Simulation summary

[DFT (r2SCAN)] Lu2Ta3ReRu8OsSn5 (space group P1), (10-2) face: surface formation energy = 2.12 J/m^2
[DFT (r2SCAN)] RaSnWO6 (space group Cmcm): cell volume per atom = 16.2 Å3/atom
[r2SCAN+rVV10] CsCe(BO3)F2 (space group P-1): magnetic moment = 0.00 μ_B/atom
[hybrid DFT (HSE06)] Cd2Zn5Fe2S10 (space group Pma2): calculated E_gap = 1.50 eV
[DFT (r2SCAN)] Ni2AlZr2N5 (space group C2/m): cell volume per atom = 11.3 Å3/atom
[DFT (r2SCAN)] Be4NiO5 (space group R3m): cell volume per atom = 7.4 Å3/atom
[r2SCAN+rVV10] Cr2Se2S (space group C2/c): modulus of elasticity in shear = 50 GPa, Young modulus = 121 GPa
[DFT (r2SCAN)] NiPtF6 (space group Fm-3m): cell volume per atom = 14.9 Å3/atom; vs experiment: NiPtF6 (R-3): volume = 12.00 Å³/atom (diffraction)
[r2SCAN+rVV10] HgAs2 (space group P-3m1): crystal density = 7.22 g/cc, ΔE vs. competing phases = 38 meV per atom, cohesion energy = 2.25 eV per atom
[r2SCAN+U] RbLiFe2O4 (space group P21/c): formation energy per atom = -1.82 eV per atom
[r2SCAN+rVV10] Ba5Sb4 (space group Cmce): crystal density = 5.32 g/cc, ΔE vs. competing phases = -38 meV per atom, cohesion energy = 3.79 eV per atom; vs experiment: Ba5Sb4 (Gd5Si4 type, Pnma): density = 5.37 g/cm³ (X-ray density, X-ray diffraction)
[r2SCAN+U] Hf2TiO5 (space group Pca2_1): crystal density = 8.58 g/cc, ΔE vs. competing phases = 62 meV per atom
[DFT (r2SCAN)] Na3HfRuO6 (space group R-3c): formation energy per atom = -2.07 eV per atom
[DFT (r2SCAN)] WFe6Si (space group P4/mmm): maximum local magnetic moment = 2.78 Bohr magnetons, magnetisation μ_0M = 1.43 T, spin polarization ratio at the Fermi energy (absolute value) = 24 %, E(lowest non-FM order) − E(FM) = 91 meV per magnetic atom
[DFT (r2SCAN)] Co2(CN2)N (space group P-4m2), (112) face: work function φ = 5.27 eV
[r2SCAN+U+rVV10] MnFe6In5O18 (space group Pnnm): magnetic moment = 0.00 μ_B/atom
[rev-vdW-DF2] B9C3F15 (space group R-3): formation energy per atom = -2.10 eV per atom
[r2SCAN+U] CuCoO2 (space group P-1): calculated E_g^dir = 0.62 eV
[DFT (r2SCAN)] SnSi6 (space group C2/m): cell volume per atom = 21.9 Å3/atom
[DFT (r2SCAN)] Sc4Si (space group C2/c): cell volume per atom = 22.2 Å3/atom
[DFT (r2SCAN)] InHf2TaO8 (space group I-42m): magnetic moment = 0.00 μ_B/atom
[r2SCAN+U] Ni7Fe22O40 (space group C2): maximum local magnetic moment = 3.96 Bohr magnetons, magnetisation μ_0M = 0.38 T, E(lowest non-FM order) − E(FM) = -226 meV per magnetic atom
[DFT (r2SCAN)] Sc3InO6 (space group Ia-3): crystal density = 4.70 g/cc, cohesion energy = 6.49 eV per atom
[DFT (r2SCAN)] FeO (space group P4_2/mmc), (100) face: work function φ = 4.39 eV; vs experiment: FeO (NaCl type, Fm-3m): work function = 3.85 eV
[DFT (r2SCAN)] FeCoP (space group P-62m) (remark: the magnetic order is undecided): magnetic moment = 0.74 μ_B/atom
[a test of r2SCAN+U's magnetic order (no splitting calculated)] Cr(OH)Cl2·H2O (space group I41) (remark: not an altermagnet): mean altermagnetic spin-splitting energy calculated with the HSE06 hybrid functional = 0.000 eV
[DFT (r2SCAN)] Ba2Cu2Se3 (space group P21/m): crystal density = 5.82 g/cc, ΔE vs. competing phases = 91 meV per atom, cohesion energy = 4.12 eV per atom
[r2SCAN+U] GaAlV4O8 (space group I-4m2): maximal altermagnetic spin-splitting energy = 0.33 eV, mean altermagnetic spin-splitting energy ⟨ΔE⟩ = 0.054 eV, stabilization energy of the best altermagnetic state over the best non-altermagnetic state = 17.4 meV per magnetic atom
[DFT (r2SCAN)] SrW2O7 (space group P-1), ISPIN = 1: crystal density = 6.74 g/cc, cohesion energy = 6.38 eV per atom
[DFT (r2SCAN)] ScTi2Mn (space group Cmcm): maximum local magnetic moment = 3.85 Bohr magnetons, magnetisation μ_0M = 0.18 T, spin polarization ratio at the Fermi energy (absolute value) = 1 %, E(lowest non-FM order) − E(FM) = 48 meV per magnetic atom
[r2SCAN+D4] Sb4Po4SeS (space group P2/m): formation energy per atom = -0.13 eV per atom
[a learned potential, on a structure that the potential relaxed and DFT didn't] Mo2CoAs3 (space group P21/c): equilibrium volume V_0 from ML force field relaxation only (no DFT relaxation) = 15.26 Å3/atom, formation energy from a machine-learning potential on its own relaxed structure without DFT relaxation = -0.269 eV per atom, MLIP energy above competing phases (MLIP-relaxed structure, no DFT relaxation) = 62 meV per atom